Calculations on B4P3N (space group P-43m) with GFN1-xTB (tight binding) (remark: doubtful) yield an electron effective mass of 0.93 electron masses.
As measured, CaS (Fm-3m) has a bulk modulus of 64 GPa (high-pressure equation of state). Calculations on oldhamite (CaS) with GGA-PBEsol yield a bulk modulus of 62 GPa.
With GGA-PBEsol, we obtain for calcite-type AlBO$_3$ a lowest optical phonon at the zone centre (negative if imaginary) of 314.1 cm⁻¹, a mean lattice thermal conductivity at 300 K of 41.92 W/(m K), a lattice thermal conductivity across the c axis at 300 K of 42.94 W/(m K), a lattice thermal conductivity along the c axis at 300 K of 39.87 W/(m K) and a mean lattice thermal conductivity at 300 K with a single isotope of each element of 42.51 W/(m K).
Calculations on Li$_3$Au (space group Fm$\bar{3}$m) (+1.5% [001] uniaxial strain) with SCAN yield a calculated band gap of 0.00 eV.